Task: estimate the r2SCAN result for RuSrP (space group P4/nmm, no. 129) (-2.4% biaxial strain in the (001) plane).
Answer: lattice constant a 3.923 Å, cell length c 9.256 Å, theoretical density 5.121 g/cc, mean nearest-neighbour (NN) spacing 2.599 Å, smallest first-neighbour distance of phosphorus 2.310 Å and d_max from P to its first coordination shell 2.310 Å

Task: estimate the r2SCAN result for Al5NiCo (space group Cm, no. 8).
Answer: lattice constant a 8.710 Å, unit-cell parameter b 2.760 Å, cell length c 7.901 Å, theoretical density 4.421 g/cc, mean nearest-neighbour (NN) spacing 2.502 Å and lattice parameter β (conventional cell) 92.67 degrees

Q: What does r2SCAN give for AgSbS (space group C2/m, no. 12)?
A: The lattice constant a is 7.809 Å, the unit-cell parameter b is 4.403 Å, the cell length c is 8.635 Å, the theoretical density is 5.858 g/cc, the mean nearest-neighbour (NN) spacing is 2.492 Å and the lattice parameter β (conventional cell) is 91.95 degrees.

Task: estimate the r2SCAN result for AlZnNi3Ca (space group P2/m, no. 10).
Answer: lattice constant a 4.957 Å, unit-cell parameter b 3.952 Å, cell length c 5.111 Å, theoretical density 5.792 g/cc, mean nearest-neighbour (NN) spacing 2.524 Å and lattice parameter β (conventional cell) 117.9 degrees

Task: estimate the r2SCAN result for CuIrBa2 (space group R3m, no. 160) (-0.75% biaxial strain in the (0001) plane).
Answer: lattice constant a 4.356 Å, cell length c 25.52 Å, theoretical density 6.301 g/cc, mean nearest-neighbour (NN) spacing 2.875 Å, smallest first-neighbour distance of copper 2.515 Å and d_max from Cu to its first coordination shell 2.515 Å

Task: estimate the r2SCAN result for C54 TiSi2 (space group Fddd) (+1% biaxial strain in the (010) plane).
Answer: lattice constant a 4.829 Å, unit-cell parameter b 8.222 Å, cell length c 8.603 Å, theoretical density 4.046 g/cc, mean nearest-neighbour (NN) spacing 2.551 Å and smallest first-neighbour distance of titanium 2.569 Å
As measured, TiSi2 (Fddd) has a = 4.8, b = 8.268, c = 8.552 Å (diffraction, on the paper's own axes). As measured, unstrained TiSi2 (C54, Fddd) has a density of 4.04 g/cm³.

Q: What does r2SCAN give for ZrNi2Ge2 (space group I4/mmm, no. 139)?
A: The lattice constant a is 3.836 Å, the cell length c is 9.955 Å, the theoretical density is 8.023 g/cc and the mean nearest-neighbour (NN) spacing is 2.438 Å.

Q: What does r2SCAN give for ordered In0.8Ga0.2P0.2As0.8 (space group Imm2, no. 44) (-1.6% uniaxial strain along [010])?
A: The lattice constant a is 4.219 Å, the unit-cell parameter b is 4.160 Å, the cell length c is 30.21 Å, the theoretical density is 5.384 g/cc, the mean nearest-neighbour (NN) spacing is 2.564 Å and the smallest first-neighbour distance of indium is 2.562 Å.

Q: What does r2SCAN give for Cu2BaAs2 (space group P4/nmm, no. 129)?
A: The lattice constant a is 4.436 Å, the cell length c is 10.12 Å, the theoretical density is 6.914 g/cc, the mean nearest-neighbour (NN) spacing is 2.695 Å, the smallest first-neighbour distance of copper is 2.514 Å and the d_max from Cu to its first coordination shell is 2.592 Å.

Task: estimate the r2SCAN result for CdBeSeTe (space group Pmm2, no. 25).
Answer: lattice constant a 4.054 Å, unit-cell parameter b 4.142 Å, cell length c 6.065 Å, theoretical density 5.348 g/cc, mean nearest-neighbour (NN) spacing 2.447 Å and smallest first-neighbour distance of tellurium 2.467 Å

Task: estimate the r2SCAN result for A15 IrMo3 (at 5 GPa).
Answer: lattice constant a 4.940 Å, theoretical density 13.22 g/cc, mean nearest-neighbour (NN) spacing 2.543 Å, smallest first-neighbour distance of iridium 2.762 Å, d_max from Ir to its first coordination shell 2.762 Å and volume strain εV -1.603 %
In the lab, IrMo3 (Pm-3n) at ambient pressure shows a = 4.97 Å (experimental value quoted from ICSD 600761).

Q: What does r2SCAN give for Sn3Ca2O8 (space group C2/m, no. 12) (+1% uniaxial strain along [010])?
A: The lattice constant a is 11.35 Å, the unit-cell parameter b is 6.413 Å, the cell length c is 5.314 Å, the theoretical density is 5.182 g/cc, the mean nearest-neighbour (NN) spacing is 2.098 Å and the smallest first-neighbour distance of tin is 2.044 Å.

Task: estimate the r2SCAN result for CdRb2F4 (space group I4/mmm, no. 139).
Answer: lattice constant a 4.421 Å, cell length c 13.91 Å, theoretical density 4.389 g/cc and mean nearest-neighbour (NN) spacing 2.359 Å
Measurements on CdRb2F4 (I4/mmm) find a = 4.414, c = 13.98 Å (K2NiF4 type).

Task: estimate the r2SCAN result for Pt2Mo-type Ni2V (-0.8% biaxial strain in the (001) plane).
Answer: lattice constant a 2.483 Å, unit-cell parameter b 3.503 Å, cell length c 7.581 Å, theoretical density 8.480 g/cc, mean nearest-neighbour (NN) spacing 2.482 Å and smallest first-neighbour distance of nickel 2.482 Å
In experiments on Ni2V (Immm), a = 2.559, b = 3.549, c = 7.641 Å (diffraction, on the paper's own axes).

Q: What does r²SCAN+D3(BJ) give for C2HgN2 (space group I-42d, no. 122) (at 0.5 GPa)?
A: The lattice constant a is 9.446 Å, the cell length c is 8.615 Å, the theoretical density is 4.366 g/cc, the mean nearest-neighbour (NN) spacing is 1.329 Å, the smallest first-neighbour distance of mercury is 2.027 Å and the d_max from Hg to its first coordination shell is 2.027 Å.
Measurements on C2HgN2 (tetragonal, I-42d) at ambient pressure find a = 9.68, c = 8.9 Å and a density of 3.996 g/cm³ (298 K).

Task: estimate the HSE06 result for ordered CsSnCl2.5I0.5 (space group Amm2, no. 38) (-1% biaxial strain in the (001) plane).
Answer: lattice constant a 5.565 Å, unit-cell parameter b 11.81 Å, cell length c 11.55 Å, theoretical density 3.531 g/cc, mean nearest-neighbour (NN) spacing 2.896 Å and smallest first-neighbour distance of cesium 3.562 Å

Q: What does r2SCAN give for CdLiBO3 (space group P-1, no. 2)?
A: The lattice constant a is 5.201 Å, the unit-cell parameter b is 5.248 Å, the cell length c is 6.106 Å, the theoretical density is 4.503 g/cc and the mean nearest-neighbour (NN) spacing is 1.600 Å.
As measured, it has a density of 4.5 g/cm³ (α, triclinic).

Task: estimate the r2SCAN result for CsLaS2 (space group R3m).
Answer: lattice constant a 4.316 Å, cell length c 24.50 Å, theoretical density 4.234 g/cc and mean nearest-neighbour (NN) spacing 3.074 Å

Task: estimate the r2SCAN result for ZnCuNiTi (space group F-43m, no. 216).
Answer: lattice constant a 5.875 Å, theoretical density 7.713 g/cc and mean nearest-neighbour (NN) spacing 2.544 Å

Task: estimate the r2SCAN result for Ba2CdTeO6 (space group R-3) (+3.6% biaxial strain in the (0001) plane).
Answer: lattice constant a 6.139 Å, cell length c 14.09 Å, theoretical density 6.613 g/cc, mean nearest-neighbour (NN) spacing 2.169 Å, smallest first-neighbour distance of barium 2.852 Å and d_max from Ba to its first coordination shell 3.300 Å

Q: What does PBEsol give for KNO3 (space group R3m, no. 160)?
A: The lattice constant a is 5.410 Å, the cell length c is 9.008 Å, the theoretical density is 2.206 g/cc and the mean nearest-neighbour (NN) spacing is 1.563 Å.
In experiments on it, a = 5.433, c = 8.825 Å (single crystal, 123 K, single-crystal X-ray diffraction). In experiments on KNO3 (orthorhombic, Pnma), the density is 2.11 g/cm³ (298 K).

Q: What does r2SCAN give for ordered Ga0.5Al0.5N (space group P4/nmm, no. 129) (at 2.5 GPa)?
A: The lattice constant a is 2.912 Å, the cell length c is 8.261 Å, the theoretical density is 5.913 g/cc, the mean nearest-neighbour (NN) spacing is 2.020 Å, the smallest first-neighbour distance of aluminum is 1.988 Å and the d_max from Al to its first coordination shell is 2.059 Å.

Q: What does r2SCAN give for Zr2CO (space group R-3m, no. 166) (+0.5% uniaxial strain along [0001])?
A: The lattice constant a is 3.277 Å, the cell length c is 16.37 Å, the theoretical density is 6.887 g/cc, the mean nearest-neighbour (NN) spacing is 2.301 Å, the smallest first-neighbour distance of carbon is 2.268 Å and the d_max from C to its first coordination shell is 2.268 Å.

Q: What does PBEsol give for PbSn2Ta9 (space group C2/m, no. 12) (-1.2% biaxial strain in the (100) plane)?
A: The lattice constant a is 9.880 Å, the unit-cell parameter b is 6.127 Å, the cell length c is 7.314 Å, the theoretical density is 15.73 g/cc, the mean nearest-neighbour (NN) spacing is 2.866 Å and the smallest first-neighbour distance of lead is 2.906 Å.